DFT results

C4H20Cl6Ir2O6 [P-1] (+1.6% biaxial strain in the (001) plane) was studied in HSE06+D3(BJ), where its calculated smallest direct gap equals 3.796 eV. Within r2SCANh, monoclinic H3PS4 [#8] is found to have a calculated smallest direct gap of 3.939 eV. Within HSE06@PBE, hexagonal SiP2O7 [#176] (biaxially strained by -2% in the (0001) plane) is found to have a calculated smallest direct gap of 8.269 eV. Within TPSSh, orthorhombic MgZn3STe3 [#38] (+2% axial strain along [100] at fixed cross-section) is found to have a calculated smallest direct gap of 1.283 eV. Within rev-vdW-DF2, monoclinic gold bismuth telluride AuBiTe [#15] (biaxially strained by +0.8% in the (001) plane) is found to have a calculated smallest direct gap of 0.490 eV. Within hybrid DFT (HSE06), orthorhombic BeCd4Se3Te2 [#44] is found to have a calculated smallest direct gap of 1.397 eV. As measured, Cu2Se (fluorite, Fm-3m) has a band gap of 1.2 eV (300 K, direct, uncertain). Within rSCAN, cubic copper selenide Cu2Se [#224] is found to have a calculated smallest direct gap of 1.918 eV. rhombohedral scandium zinc aluminum oxide ScZn3AlO6 [#160] (P = 3 GPa) was studied in DFT-LDA, where its calculated smallest direct gap equals 2.335 eV. tetragonal Sr2BaPBi [#123] was studied in hybrid DFT (HSE06), where its calculated smallest direct gap equals 0.234 eV. Within DD-RSH-CAM, orthorhombic barium hafnium sulfide Ba2HfS4 [#55] is found to have a calculated smallest direct gap of 2.745 eV. monoclinic magnesium cadmium selenide MgCdSe2 [#8] was studied in DFT (r2SCAN), where its calculated smallest direct gap equals 2.020 eV. Within hybrid DFT (HSE06), tetragonal YbH4As2 [#141] (remark: 4f levels left out) is found to have a calculated smallest direct gap of 2.721 eV and a hole mass (harmonic mean over directions) of 0.595 m_e. trigonal sodium iron aluminum hydride NaFeAlH6 [#149] (biaxially strained by -0.75% in the (0001) plane) was studied in DFT (r2SCAN), where its calculated smallest direct gap equals 1.732 eV. orthorhombic yttrium scandium indium nitride YScInN3 [#44] was studied in hybrid DFT (HSE06), where its calculated smallest direct gap equals 2.722 eV. Within hybrid DFT (HSE06), monoclinic tin tungsten oxide SnWO5 [#5] (+3% axial strain along [010] at fixed cross-section) is found to have a calculated smallest direct gap of 4.003 eV. Within revTPSS, K4WO5 [I4] is found to have a calculated smallest direct gap of 3.508 eV. Within DFT (PBEsol), monoclinic LaInZnTeSe2 [#6] is found to have a calculated smallest direct gap of 0.856 eV. Within evGW0@r2SCAN, C7F5N [Pc] is found to have a calculated smallest direct gap of 7.241 eV. Within r2SCAN+D4, triclinic C38H52N2Te2 [#2] is found to have a calculated smallest direct gap of 1.737 eV. Within WC, rhombohedral Ga6PAs5 [#146] is found to have a calculated smallest direct gap of 0.657 eV. Measurements on unstrained HfSe2 (1T, P-3m1) find a smallest direct gap of 2.02 eV (reflectivity). 1T-HfSe2 [#164] ([0001] axis strained uniaxially by -1.5%) was studied in HSE06+D3, where its calculated smallest direct gap equals 2.237 eV, its hole mass (harmonic mean over directions) equals 0.260 m_e, its energy relative to the unstrained cell equals 0.592 meV/atom and its uniaxial stress, positive in tension equals -0.409 GPa. Within DFT (r2SCAN), monoclinic tin oxide Sn3O4 [#14] is found to have a calculated smallest direct gap of 2.388 eV. Experiment gives unstrained Sr3SiO (Pnma) a band gap of 0.84 eV (powder, diffuse reflectance). Sr3SiO [Pnma] (+4.5% shear strain between [010] and [001]) was studied in PBEsol0, where its calculated smallest direct gap equals 1.336 eV. orthorhombic SO2Cl2 [#43] (P = 4 GPa) was studied in rev-vdW-DF2 (remark: doubtful: it relaxed to a cell whose proportions differ from the given one's by over 8%), where its calculated smallest direct gap equals 3.636 eV. Experiment gives AlN (F-43m) a smallest direct gap of 5.93 eV (film, spectroscopic ellipsometry). Within hybrid DFT (HSE06), 3C-AlN (P = 3 GPa) is found to have a calculated smallest direct gap of 5.731 eV. Within MN15, monoclinic KrF3 [#14] (P = 1 GPa) is found to have a calculated smallest direct gap of 6.697 eV. hexagonal hafnium sulfide HfS2 [#194] was studied in HSE12, where its calculated smallest direct gap equals 2.073 eV. monoclinic copper bismuth oxide CuBiO2 [#11] (biaxially strained by -0.75% in the (001) plane) was studied in PBE0, where its calculated smallest direct gap equals 2.858 eV. Within hybrid DFT (HSE06), orthorhombic PbSiO3 [#59] is found to have a calculated smallest direct gap of 4.771 eV, a hole mass (harmonic mean over directions) of 1.065 m_e and a median energy of the optical transitions of 8.894 eV. orthorhombic InGa4P3Sb2 [#44] was studied in PBEsol0, where its calculated smallest direct gap equals 1.323 eV. Within DD-r2SCANH, triclinic BiAs7O12 [#1] is found to have a calculated smallest direct gap of 4.304 eV. orthorhombic ZnSiO3 [#62] was studied in hybrid DFT (HSE06), where its calculated smallest direct gap equals 5.827 eV and its median energy of the optical transitions equals 14.17 eV.